Simulation summary

Task: estimate the GGA-PBEsol result for Ti3TaSi2 (Cmmm, no. 65).
Answer: heat of formation -0.58 eV atom⁻¹

Task: estimate the PET-OMat-S (machine-learned potential) result for Al5P4Sb (I-4).
Answer: heat of formation -0.51 eV atom⁻¹

Task: estimate the HSE06 hybrid DFT result for Ga4AlP2Sb3 (Cm).
Answer: heat of formation -0.34 eV atom⁻¹

Task: estimate the GGA-PBEsol result for CdInBiTe (R3m, no. 160).
Answer: heat of formation -0.14 eV atom⁻¹

Task: estimate the HSE06 hybrid DFT result for InGaAl3Sb5 (Imm2, no. 44).
Answer: heat of formation -0.26 eV atom⁻¹

Q: What does GGA-PBEsol give for Rh3PtB4 (C222, no. 21) (remark: doubtful: it relaxed to a cell whose proportions differ from the given one's by over 8%)?
A: The heat of formation is 0.06 eV atom⁻¹.

Task: estimate the HSE06 hybrid DFT result for MgCd2Sc6In3 (C2/m).
Answer: heat of formation -0.40 eV atom⁻¹

Task: estimate the GGA-PBEsol result for MgTiRhGa (F-43m, no. 216).
Answer: heat of formation -0.53 eV atom⁻¹

Q: What does r2SCAN meta-GGA give for Al3InPAsSb2 (Cm)?
A: The heat of formation is -0.38 eV atom⁻¹.

Task: estimate the SevenNet-l3i5 (machine-learned potential) result for dinickel germanide (P63/mmc, no. 194).
Answer: heat of formation -0.30 eV atom⁻¹
Experimentally, Ni2Ge (Pnma) has a formation enthalpy of -26.3 kcal/mol, or -0.38 eV/atom (298 K).

Task: estimate the DFT-LDA result for double perovskite LiLa2NbO6 (remark: doubtful: it includes the strain energy of another functional's geometry).
Answer: heat of formation -3.38 eV atom⁻¹

Q: What does PET-MAD-S 1.6 (machine-learned potential) give for CaMgLaAg (F-43m, no. 216)?
A: The heat of formation is -0.17 eV atom⁻¹.

Task: estimate the WC result for In6NbSbTe4 (C2/m, no. 12) (remark: doubtful: it includes the strain energy of another functional's geometry).
Answer: heat of formation 0.02 eV atom⁻¹

Task: estimate the rSCAN result for LiScTe2 (R-3m, no. 166) (remark: doubtful: it includes the strain energy of another functional's geometry).
Answer: heat of formation -1.38 eV atom⁻¹

Q: What does PET-MAD-S 1.6 (machine-learned potential) give for NaAlSbH (R3m, no. 160)?
A: The heat of formation is -0.32 eV atom⁻¹.

Task: estimate the r2SCAN meta-GGA result for CsZnTlH4 (I4mm).
Answer: heat of formation 0.01 eV atom⁻¹

Task: estimate the r2SCAN meta-GGA result for Mo4GeC2Sb (P-6m2, no. 187).
Answer: heat of formation -0.02 eV atom⁻¹

Q: What does HSE06 hybrid DFT give for Co2FeAl (P4/mmm, no. 123)?
A: The heat of formation is -0.46 eV atom⁻¹.
When Co2FeAl (alloy, Pm-3m) is measured, the formation enthalpy is -90 kJ/mol (298 K, high-temperature direct synthesis calorimetry).

Q: What does TPSS give for La2GeSi (Amm2, no. 38) (remark: doubtful: it includes the strain energy of another functional's geometry)?
A: The heat of formation is -0.81 eV atom⁻¹.

Q: What does r2SCAN meta-GGA give for Sc6AlFeO2 (Fm-3m)?
A: The heat of formation is -1.44 eV atom⁻¹.

Q: What does r2SCAN+rVV10 give for Au2Al2Se3S (P1, no. 1) (remark: doubtful: it includes the strain energy of another functional's geometry)?
A: The heat of formation is -0.66 eV atom⁻¹.

Q: What does GGA-PBEsol give for CsIn5Bi2 (P3m1)?
A: The heat of formation is -0.02 eV atom⁻¹.

Task: estimate the r2SCAN meta-GGA result for K2PbSnSb2 (P3m1, no. 156).
Answer: heat of formation -0.43 eV atom⁻¹

Q: What does r2SCAN+SOC give for In3AlPSb3 (Amm2, no. 38)?
A: The heat of formation is -0.27 eV atom⁻¹.